Calculated properties

[PET-OMAD-S (machine-learned potential)] PbGeSTe [Pmm2, No. 25], same cell size and shape as PbSnSTe (remark: without LO-TO splitting): top zone-centre optical mode = 162 1/cm
[PBEsol] wolframite indium orthotantalate (remark: without LO-TO splitting): top zone-centre optical mode = 804 1/cm; vs experimental value: highest zone-centre phonon 829 cm⁻¹ (powder, Raman scattering)
[SevenNet-0 (machine-learned potential)] ordered InP0.2As0.8 [I-4, No. 82], (001)-plane biaxial strain: +2%, cell clamped out of plane (remark: without LO-TO splitting): top zone-centre optical mode = 267 1/cm
[r2SCAN] double perovskite strontium magnesium tungstate [I4/m, No. 87] (remark: without LO-TO splitting): top zone-centre optical mode = 853 1/cm; vs experimental value: highest zone-centre phonon 857 cm⁻¹ (powder, Raman)